- TaW$_{3}$Rh$_{2}$ in Cmmm, No. 65: MGGAC density of states within about 0.2 eV of the Fermi level 0.547 states/eV per atom
- Hf$_{2}$RuRh in Fm$\bar{3}$m, No. 225: r2SCAN meta-GGA lowest optical phonon at the zone centre (negative if imaginary) 146.2 cm⁻¹
- Hf$_{3}$Mg$_{2}$ in R$\bar{3}$m, No. 166: DFT-LDA theoretical band gap 0.00 eV
- Li$_{2}$SnGeS$_{4}$ in Cm, No. 8: r2SCAN meta-GGA mean electron mass 0.51 m_e
- Fe$_{2}$AlB$_{2}$ MAB phase: HSE06 hybrid DFT volume 9.1 Å³/atom; vs expt.: volume 9.28 Å³/atom (diffraction)
- TlCdRhCl$_{6}$ in P312, No. 149, biaxially strained by +0.5% in the (10$\bar{1}$0) plane: optB88-vdW volume 28.6 Å³/atom
- Nb3AuN in Pm-3m: r2SCAN meta-GGA theoretical band gap 0.00 eV
- B$_{7}$N$_{4}$P$_{3}$ in I$\bar{4}$m2, No. 119, pressurized to 1.5 GPa: TASK theoretical band gap 1.04 eV
- CsNaPdH$_{2}$ in I4mm, No. 107, biaxially strained by -1.5% in the (001) plane: DFT (PBEsol) theoretical smallest direct gap 0.864 eV
- SrCuAg in P$\bar{6}$m2, No. 187: rSCAN (remark: doubtful: it includes the strain energy of another functional's geometry) energy of formation -0.14 eV/atom
- KBeSb in P63/mmc: HSE06 hybrid DFT lowest optical phonon at the zone centre (negative if imaginary) 45.14 cm⁻¹
- HfZrTi$_{2}$Ta$_{4}$Ge$_{4}$ in Amm2, No. 38: HSE06 hybrid DFT volume 17.7 Å³/atom
- HgTaPd in P4/nmm: DFT (PBEsol) density 15.28 g/cm³, mean distance to the nearest neighbour 2.820 Å, lattice constant a 2.869 Å, lattice constant c 12.88 Å, mean distance from the Ta site to its 14 nearest neighbours 3.043 Å
- MgCd$_{2}$ZnO$_{4}$ in R3m, No. 160: sX-LDA theoretical band gap 1.38 eV
- tetragonal Ag2ZnVTe4 in I-4: PET-OMat-S (machine-learned potential) energy of formation -0.19 eV/atom
- VCuPd$_{2}$ in P4/mmm, No. 123: HSE06 hybrid DFT volume 13.6 Å³/atom
- SnSi5 in Imm2: PET-OMAD-S (machine-learned potential) shear modulus (Hill average) 39.94 GPa, Young's modulus (Hill average) 102.0 GPa, Poisson's ratio (Hill average) 0.276, Vickers hardness (empirical estimate) 6.031 GPa, longitudinal speed of sound in a polycrystal 6.300 km/s, transverse speed of sound in a polycrystal 3.502 km/s
- TiRu2 in Cmmm: rVV10 (remark: doubtful: it includes the strain energy of another functional's geometry) energy of formation -0.23 eV/atom
- TiPd in P4/nmm, No. 129: r2SCAN meta-GGA resistivity times mean free path, ρλ (along c) 19.61 10⁻¹⁶ Ω m²
- YGaGe2 in P4/mmm: HSE06 hybrid DFT theoretical band gap 0.00 eV
- InAl3P3Sb in P3m1: DFT (PBEsol) mean electron mass 0.20 m_e
- AgH$_{4}$MoNSe$_{4}$ in I$\bar{4}$, No. 82: r²SCAN+D3(BJ) energy of formation -0.35 eV/atom
- BiSeBr (bismuth selenide bromide) in P6$_{3}$mc, No. 186: vdW-DF3-opt1 (remark: without LO-TO splitting) top optical phonon 188 cm-1; vs expt.: BiSeBr (Pnma): highest zone-centre phonon 180 cm⁻¹ (film, Raman)
- GeVAsO6 in P312: PET-OMat-S (machine-learned potential) (remark: doubtful: the cell is unstable against strain in DFT) shear modulus (Hill average) 42.98 GPa, Young's modulus (Hill average) 113.3 GPa, elastic constant C11 238.8 GPa, elastic constant C12 135.4 GPa, elastic constant C13 53.68 GPa, elastic constant C33 102.6 GPa